Simulation summary

Ir₃Si [I4/mcm]; vdW-DF3-opt2; density of states within about 0.4 eV of the Fermi level: 0.610 states/eV per atom
Rh₉TiV₂ [P3̄m1]; hybrid DFT (HSE06); density of states within about 0.4 eV of the Fermi level: 0.424 states/eV per atom; highest zone-centre vibration of the computed cell: 285.8 cm⁻¹; energy of mixing from TiRh3 and VRh3 in the Pm-3m structure: -8.636 meV/atom
Al₂BaGaMg [F222]; DFT (r2SCAN); density of states within about 0.4 eV of the Fermi level: 0.346 states/eV per atom; highest zone-centre vibration of the computed cell: 322.4 cm⁻¹; energy of mixing from BaMgGa3 and BaMgAl3 in the I-4m2 structure: 32.87 meV/atom
AgAu₄In₃Sr₄ [P1]; DFT (LDA); density of states within about 0.4 eV of the Fermi level: 0.520 states/eV per atom
Ba₂Bi₃PZn₄ [C222]; HSEsol; density of states within about 0.4 eV of the Fermi level: 0.251 states/eV per atom; energy of mixing from BaZn2Bi2 and BaZn2P2 in the I4/mmm structure: 31.67 meV/atom
BiEu₂Na₃S₆ [C2/m]; DFT (r2SCAN); density of states within about 0.4 eV of the Fermi level: 0.515 states/eV per atom; spin polarisation near the Fermi level: 74.70 %; shear modulus (Hill average): 26.34 GPa; Young's modulus (Hill average): 65.48 GPa; largest spin moment on one atom: 6.373 μB; energy of mixing from NaEuS2 and NaBiS2 in the R-3m structure: -0.059 meV/atom
AgCa₂NRh [P4/mmm]; hybrid DFT (HSE06); density of states within about 0.4 eV of the Fermi level: 0.328 states/eV per atom
AlPd [R3̄m]; DFT (LDA); density of states within about 0.4 eV of the Fermi level: 0.317 states/eV per atom
ZnHgAl [P4/nmm]; DFT (PBEsol) (remark: doubtful); density of states within about 0.4 eV of the Fermi level: 0.304 states/eV per atom
Ge [Ia3̄]; DFT (PBEsol); density of states within about 0.4 eV of the Fermi level: 0.249 states/eV per atom; highest zone-centre vibration of the computed cell: 250.7 cm⁻¹
CNbSe₂Ta [C2/m]; BEEF-vdW; density of states within about 0.4 eV of the Fermi level: 0.229 states/eV per atom; energy of mixing from Nb2CSe2 and Ta2CSe2 in the R-3m structure: -2.415 meV/atom
As₇NSi₄ [R3]; vdW-DF-cx; density of states within about 0.4 eV of the Fermi level: 0.203 states/eV per atom
YNi2Si2 [I4/mmm]; DFT (r2SCAN); density of states within about 0.4 eV of the Fermi level: 0.627 states/eV per atom; highest zone-centre vibration of the computed cell: 392.3 cm⁻¹
Ag₁₀InSn [C2/m], +3% biaxial strain parallel to (001), zero out-of-plane strain; hybrid DFT (HSE06); density of states within about 0.4 eV of the Fermi level: 0.238 states/eV per atom; energy relative to the unstrained cell: 16.20 meV/atom; mean in-plane stress, positive in tension: 4.314 GPa
AlB₈In₂Ta [P6/mmm]; DFT (r2SCAN); density of states within about 0.4 eV of the Fermi level: 0.251 states/eV per atom
CGeSc₃ [Pm3̄m]; TPSS; density of states within about 0.4 eV of the Fermi level: 0.450 states/eV per atom
HfIn₂Zn [C2/m]; hybrid DFT (HSE06); density of states within about 0.4 eV of the Fermi level: 0.268 states/eV per atom
Nb₄VZn [Amm2]; OFR2; density of states within about 0.4 eV of the Fermi level: 1.099 states/eV per atom
GeRh₂Ti [I4/mmm]; DFT (r2SCAN); density of states within about 0.4 eV of the Fermi level: 0.450 states/eV per atom; highest zone-centre vibration of the computed cell: 312.3 cm⁻¹
ordered GeS₀.₅Se₁.₂₅Te₀.₂₅ [P3m1]; BEEF-vdW; density of states within about 0.4 eV of the Fermi level: 0.347 states/eV per atom
B₂CoIr₂Sc [Cccm], +2% biaxial strain parallel to (010), zero out-of-plane strain; r2SCAN+SOC; density of states within about 0.4 eV of the Fermi level: 0.435 states/eV per atom; energy relative to the unstrained cell: 16.80 meV/atom; mean in-plane stress, positive in tension: 10.69 GPa
α-Ti [P63/mmc]; DFT (PBEsol); density of states within about 0.4 eV of the Fermi level: 1.294 states/eV per atom; Drude plasma energy (mean over directions): 3.927 eV; Drude plasma energy (in the basal plane): 3.898 eV; Drude plasma energy (along c): 3.983 eV; resistivity times mean free path, ρλ (mean over directions): 11.42 10⁻¹⁶ Ω m²; resistivity times mean free path, ρλ (in the basal plane): 12.39 10⁻¹⁶ Ω m² [measured: plasma energy = 2.52 eV (Drude fit by eye to infrared optical constants)]
F₈InPt₂ [C2/m], +3% biaxial strain parallel to (010), zero out-of-plane strain; DFT (LDA); density of states within about 0.4 eV of the Fermi level: 0.253 states/eV per atom
HfV2Mn [Immm]; r2SCAN-L; density of states within about 0.4 eV of the Fermi level: 1.044 states/eV per atom
MgZn2Sb2 [C2/m]; hybrid DFT (HSE06); density of states within about 0.4 eV of the Fermi level: 0.103 states/eV per atom
HfMoS₈Ti₂ [P3m1]; DFT (r2SCAN); density of states within about 0.4 eV of the Fermi level: 0.265 states/eV per atom
AlPt [Pmma]; hybrid DFT (HSE06); density of states within about 0.4 eV of the Fermi level: 0.258 states/eV per atom; highest zone-centre vibration of the computed cell: 305.5 cm⁻¹
O₈Te₂W [P3̄m1]; rVV10; density of states within about 0.4 eV of the Fermi level: 0.272 states/eV per atom
IrO₄Pt [Cmmm]; LDA+SOC; density of states within about 0.4 eV of the Fermi level: 0.499 states/eV per atom
PtSe₈SnZr₂ [P3m1]; rVV10; density of states within about 0.4 eV of the Fermi level: 0.183 states/eV per atom; shear modulus (Hill average): 21.28 GPa; Young's modulus (Hill average): 53.85 GPa; elastic constant C11: 111.0 GPa; elastic constant C12: 30.56 GPa; elastic constant C13: 17.98 GPa
As₃BiMg₂Sn₄ [Cm]; DFT (LDA); density of states within about 0.4 eV of the Fermi level: 0.320 states/eV per atom
Si₂YZn₂ [P4/mmm]; optB88-vdW; density of states within about 0.4 eV of the Fermi level: 0.331 states/eV per atom